Simulation summary

sX-LDA gives ordered K1.5Na0.5FeO4 (P-3m1) a calculated width of the largest electronic gap close to E_F of 2.352 eV, a calculated energy gap between occupied and unoccupied states of 2.352 eV and a maximum local spin moment of 3.336 μ_B.
Experimentally, In0.75Ga0.25P (P63mc) has a band gap of 1.6 eV (nanostructure, 10 K, photoluminescence assigned to band-to-band emission). DFT-r2SCAN gives ordered In0.75Ga0.25P (R3m) a calculated width of the largest electronic gap close to E_F of 0.925 eV and a calculated energy gap between occupied and unoccupied states of 0.925 eV.